With r2SCAN+D3(BJ), we obtain for Hf3PtSe6Te2 in P2/m a calculated density of 7.768 g/cm^3, a mean NN distance of 2.648 Å, an a-axis lattice constant of 6.477 Å, a unit-cell parameter b of 3.800 Å, a unit-cell edge length c of 12.69 Å and a β (conventional cell) of 92.50 degrees.
With DFT-r2SCAN, we obtain for chalcopyrite zinc silicon nitride a calculated density of 4.931 g/cm^3, a mean NN distance of 1.819 Å, an a-axis lattice constant of 4.441 Å, a unit-cell edge length c of 8.299 Å and a mean N-site bond distance (CN = 4) of 1.893 Å.
With DFT-r2SCAN, we obtain for orthorhombic AuZn in Pmma, orthorhombic a calculated density of 13.96 g/cm^3, a mean NN distance of 2.725 Å, an a-axis lattice constant of 4.510 Å, a unit-cell parameter b of 3.064 Å, a unit-cell edge length c of 4.517 Å and a mean Zn-site bond distance (CN = 12) of 2.847 Å.
Calculations on triclinic ordered TaAs1.25P0.75 in P1, triclinic with DFT-r2SCAN yield a calculated density of 9.571 g/cm^3, a mean NN distance of 2.525 Å, an a-axis lattice constant of 4.896 Å, a unit-cell parameter b of 6.748 Å, a unit-cell edge length c of 6.918 Å and a mean nearest-neighbour (NN) separation for phosphorus of 2.431 Å.
Calculations on Ag3Zn5 in Cmmm with DFT-r2SCAN yield a calculated density of 8.875 g/cm^3, a mean NN distance of 2.706 Å, an a-axis lattice constant of 7.417 Å, a unit-cell parameter b of 8.021 Å, a unit-cell edge length c of 4.092 Å and an average first-shell bond length around the Ag site of 2.825 Å.
With DFT-r2SCAN, we obtain for hexagonal Mg3Y3RhSi2 in P-62m, hexagonal a calculated density of 4.330 g/cm^3, a mean NN distance of 2.832 Å, an a-axis lattice constant of 7.208 Å, a unit-cell edge length c of 4.250 Å and a mean Rh-site bond distance (CN = 9) of 2.818 Å.
In the lab, unstrained BaSiF6 (R-3m) shows a density of 4.279 g/cm³ (listed as specific gravity). With DFT-r2SCAN, we obtain for cubic BaSiF6 (barium fluorosilicate) in Fm-3m, cubic ((001)-plane biaxial strain: +3%) a calculated density of 2.798 g/cm^3, a mean NN distance of 1.809 Å, a minimum first-shell coordination distance d_min of Si of 1.695 Å, a distance from Si to its farthest first-shell neighbor of 1.705 Å and an ε⊥ (normal to the (001) plane) of -0.539 %.
Calculations on Au2AgPdIn2 in C2 with DFT-PBEsol yield a calculated density of 13.09 g/cm^3 and a mean Pd-site bond distance (CN = 12) of 2.921 Å.
In the lab, RbO (Immm) shows a density of 3.65 g/cm³ (273 K) and a = 4.201 Å (experimental cell quoted from Crystal Structures 1, on the paper's own axes). With DFT-PBEsol, we obtain for orthorhombic RbO in Immm, orthorhombic a calculated density of 3.885 g/cm^3, a mean NN distance of 2.148 Å, an a-axis lattice constant of 4.166 Å, a unit-cell parameter b of 5.931 Å, a unit-cell edge length c of 7.021 Å and a mean Rb-site bond distance (CN = 6) of 2.815 Å.
Calculations on rhombohedral Hf2Ta3Pt in R-3m, rhombohedral with DFT-r2SCAN yield a calculated density of 15.86 g/cm^3, a mean NN distance of 2.874 Å, an a-axis lattice constant of 5.429 Å, a unit-cell edge length c of 13.47 Å and a mean Ta-site bond distance (CN = 6) of 2.722 Å.
Calculations on monoclinic ordered In0.5Al0.5S0.5Te0.5 in Pm, monoclinic with DFT-PBEsol yield a calculated density of 4.913 g/cm^3, a mean NN distance of 2.546 Å, an a-axis lattice constant of 4.682 Å, a unit-cell parameter b of 4.040 Å, a unit-cell edge length c of 10.77 Å and a β (conventional cell) of 90.83 degrees.
With DFT-PBEsol, we obtain for rhombohedral Pd3HfSe5 in R3, rhombohedral a calculated density of 8.696 g/cm^3, a mean NN distance of 2.503 Å, an a-axis lattice constant of 6.580 Å, a unit-cell edge length c of 13.63 Å and a mean Hf-site bond distance (CN = 3) of 2.606 Å.
Calculations on orthorhombic ordered Mg0.8Hg0.2Se0.4Te0.6 in Imm2, orthorhombic with DFT-HSE06 yield a calculated density of 4.505 g/cm^3, a mean NN distance of 2.700 Å, an a-axis lattice constant of 4.472 Å, a unit-cell parameter b of 4.473 Å, a unit-cell edge length c of 30.90 Å and a mean Hg-site bond distance (CN = 4) of 2.819 Å.
With DFT-r2SCAN, we obtain for trigonal CoPd2Si6 in P-3m1, trigonal a calculated density of 5.562 g/cm^3, a mean NN distance of 2.363 Å, an a-axis lattice constant of 3.900 Å, a unit-cell edge length c of 9.977 Å and a mean Pd-site bond distance (CN = 8) of 2.474 Å.
Calculations on tetragonal Ta2Pd3Ag in P4mm, tetragonal with DFT-r2SCAN yield a calculated density of 13.58 g/cm^3, a mean NN distance of 2.742 Å, an a-axis lattice constant of 3.367 Å, a unit-cell edge length c of 8.511 Å and a mean Ta-site bond distance (CN = 10) of 2.783 Å.
With DFT-r2SCAN, we obtain for Y6P3TeS2 in C2/m a calculated density of 4.832 g/cm^3, a mean NN distance of 2.777 Å, an a-axis lattice constant of 6.984 Å, a unit-cell parameter b of 12.09 Å, a unit-cell edge length c of 7.058 Å and a β (conventional cell) of 109.3 degrees.
Experimentally, VH (phase not stated) has a density of 5.4 g/cm³. With DFT-r2SCAN, we obtain for orthorhombic VH (vanadium monohydride) in Cccm, orthorhombic a calculated density of 5.478 g/cm^3, a mean NN distance of 1.763 Å, an a-axis lattice constant of 3.178 Å, a unit-cell parameter b of 4.419 Å, a unit-cell edge length c of 4.487 Å and a mean V-site bond distance (CN = 4) of 1.763 Å.
With DFT-r2SCAN, we obtain for trigonal Sc3HfSb2C2 in P3m1, trigonal a calculated density of 6.772 g/cm^3, a mean NN distance of 2.483 Å, an a-axis lattice constant of 3.420 Å, a unit-cell edge length c of 14.06 Å and a mean Sb-site bond distance (CN = 12) of 3.232 Å.
Calculations on Ta2NbGa2 in P4/mbm with DFT-PBEsol yield a calculated density of 12.13 g/cm^3, a mean NN distance of 2.552 Å, an a-axis lattice constant of 6.840 Å, a unit-cell edge length c of 3.478 Å and a mean Ga-site bond distance (CN = 9) of 2.654 Å.
Calculations on orthorhombic Cs2NaAlBr3F3 in Fmm2, orthorhombic with DFT-r2SCAN yield a calculated density of 3.694 g/cm^3, a mean NN distance of 2.420 Å, an a-axis lattice constant of 8.173 Å, a unit-cell parameter b of 11.12 Å, a unit-cell edge length c of 12.11 Å and a mean nearest-neighbour (NN) separation for fluorine of 1.710 Å.
With DFT-r2SCAN, we obtain for LiSrSb in P4/nmm a calculated density of 4.286 g/cm^3, a mean NN distance of 3.043 Å, an a-axis lattice constant of 4.762 Å, a unit-cell edge length c of 7.392 Å and a mean Sb-site bond distance (CN = 4) of 2.889 Å.
Calculations on orthorhombic ZrPdAuAl in Imm2, orthorhombic with DFT-r2SCAN yield a calculated density of 10.12 g/cm^3, a mean NN distance of 2.815 Å, an average bond length from Au to its 8 closest atoms of 2.822 Å and an average bond length from Pd to its 8 closest atoms of 2.822 Å.
Calculations on hexagonal Ti4Cd3 in P6/mmm, hexagonal with DFT-r2SCAN (remark: doubtful) yield a calculated density of 6.695 g/cm^3, a mean NN distance of 2.678 Å, an a-axis lattice constant of 5.394 Å, a unit-cell edge length c of 5.204 Å and a mean Cd-site bond distance (CN = 12) of 2.931 Å.
With r2SCAN+D3(BJ), we obtain for rhombohedral InSc3SeTe5 in R3m, rhombohedral a calculated density of 5.482 g/cm^3, a mean NN distance of 2.852 Å, an a-axis lattice constant of 4.101 Å, a unit-cell edge length c of 60.32 Å and a mean Sc-site bond distance (CN = 6) of 2.908 Å.
With DFT-PBEsol, we obtain for monoclinic Bi2InTe2Se2Cl in Cm, monoclinic a calculated density of 7.165 g/cm^3, a mean NN distance of 2.853 Å, an a-axis lattice constant of 13.33 Å, a unit-cell parameter b of 4.164 Å, a unit-cell edge length c of 9.349 Å and a β (conventional cell) of 118.8 degrees.
With DFT-r2SCAN, we obtain for ZrTiGe2Sb2 in P4mm a calculated density of 7.304 g/cm^3, a mean NN distance of 2.798 Å, an a-axis lattice constant of 3.761 Å, a unit-cell edge length c of 8.483 Å and a mean Ti-site bond distance (CN = 9) of 2.841 Å.
In experiments on GeP (tetragonal high-pressure phase (distorted NaCl), quenched, I4mm), the density is 4.9 g/cm³ (X-ray density). With rev-vdW-DF2, we obtain for GeP in P-6m2 a calculated density of 4.850 g/cm^3, a mean NN distance of 2.622 Å, an a-axis lattice constant of 3.503 Å, a unit-cell edge length c of 3.337 Å and a minimum distance from Ge to any other atom of 2.622 Å.
Calculations on CoPdZn10 in C2/m with DFT-r2SCAN yield a calculated density of 8.441 g/cm^3, a mean NN distance of 2.606 Å, an a-axis lattice constant of 7.534 Å, a unit-cell parameter b of 7.491 Å, a unit-cell edge length c of 6.013 Å and a β (conventional cell) of 108.3 degrees.
With DFT-r2SCAN, we obtain for tetragonal ordered GeS0.75Se0.25 in P4/mmm, tetragonal a calculated density of 4.774 g/cm^3, a mean NN distance of 2.689 Å, an a-axis lattice constant of 3.857 Å, a unit-cell edge length c of 10.88 Å and a mean Ge-site bond distance (CN = 6) of 2.726 Å.
With r2SCAN+D3(BJ), we obtain for rhombohedral ordered AlTe0.25Se0.25S0.5 in R3m, rhombohedral a calculated density of 3.174 g/cm^3, a mean NN distance of 2.435 Å, an a-axis lattice constant of 3.739 Å, a unit-cell edge length c of 49.10 Å and a mean Al-site bond distance (CN = 4) of 2.470 Å.
With DFT-r2SCAN, we obtain for trigonal In4N3Sb in P3m1, trigonal a calculated density of 6.417 g/cm^3, a mean NN distance of 2.244 Å, an a-axis lattice constant of 3.475 Å, a unit-cell edge length c of 15.42 Å and a mean Sb-site bond distance (CN = 4) of 3.326 Å.
With DFT-r2SCAN, we obtain for tetragonal TiCuAl4 in P4/mmm, tetragonal a calculated density of 3.381 g/cm^3, a mean NN distance of 2.527 Å, an a-axis lattice constant of 3.997 Å, a unit-cell edge length c of 6.745 Å and a mean Ti-site bond distance (CN = 8) of 2.760 Å.